First-principles data

zeta-V2O5, temperature: 300 by Boltzmann equation in r2SCAN → average lattice thermal conductivity at 300 K from the Boltzmann transport equation with r2SCAN 4.91 W/(m·K), minimum over directions of the lattice thermal conductivity κl at 300 K from r2SCAN Boltzmann transport 2.54 W/(m·K), ratio of maximum to minimum directional lattice thermal conductivity at 300 K from the Boltzmann transport equation with the r2SCAN functional 3.18, mean relative phonon linewidth at 300 K (r2SCAN) 2.6 %, r2SCAN coherence fraction κC/(κP + κC) at 300 K 11 %; vs measured: V2O5 (Pmmn): thermal conductivity = 4.4 W/(m K) (298 K)
double perovskite MnCoLa2O6 in P21/c, #14 by r2SCAN+U → net spin moment 0.6 μB per atom; vs measured: saturation moment per atom = 0.568 μB (powder, 5 K, vibrating-sample magnetometry at 5 T)
Sn4AlInNa2 in P21, #4 by r2SCAN+rVV10 → compression modulus 41 GPa
WTa2Dy2CaN6 in Pnma, #62 by Boltzmann equation in r2SCAN (remark: without scattering by electrons; metallic, and in good metals electrons carry most of the heat; the lattice part leaves out scattering by electrons, so may be too high) → ratio of maximum to minimum directional lattice thermal conductivity at 300 K from the Boltzmann transport equation with the r2SCAN functional 1.86, minimum over directions of the lattice thermal conductivity κl at 300 K from r2SCAN Boltzmann transport 5.88 W/(m·K), directionally averaged lattice contribution to the thermal conductivity at 300 K (DFT, r2SCAN) 7.9 W/(m·K)
BiTe2 in C2/m, #12 by r2SCAN, intrinsic part, bands filled at 300 K → spin Hall conductivity σSH from the r2SCAN meta-GGA 118 ħ/e S/cm, SHC for spin along the spin-current direction (r2SCAN) 60 ħ/e S/cm
SnSe2 in R-3m, #166 by G0W0 with spin-orbit coupling → theoretical band gap Eg 1.1 eV; vs measured: SnSe2 (P-3m1): band gap = 1.0 eV (n-type)
MgLiB3C3 in P6322, #182, temperature: 300 by r2SCAN → lattice thermal conductivity along the most conductive direction at 300 K (BTE, r2SCAN) 44.11 W/(m·K), isotopically pure average lattice thermal conductivity at 300 K (r2SCAN, BTE) 37.20 W/(m·K), Γ_4ph/Γ_total of heat-carrying phonons at 300 K (r2SCAN, BTE) 8.7 %, phonon mean-free-path at a normalised accumulated thermal conductivity of 0.5 at 300 K (Peierls–Boltzmann equation, r²SCAN) 21.3 nm, a-axis lattice thermal conductivity at 300 K (r2SCAN, phonon BTE) 44.11 W/(m·K), b-axis lattice thermal conductivity at 300 K from the Boltzmann transport equation with r2SCAN 44.11 W/(m·K)
Nb3TeIBr3Cl3 in Cm, #8 by r2SCAN+rVV10 → calculated density 4.91 g/cc, energy relative to competing phases 41 meV/atom, E_coh 4.15 eV/atom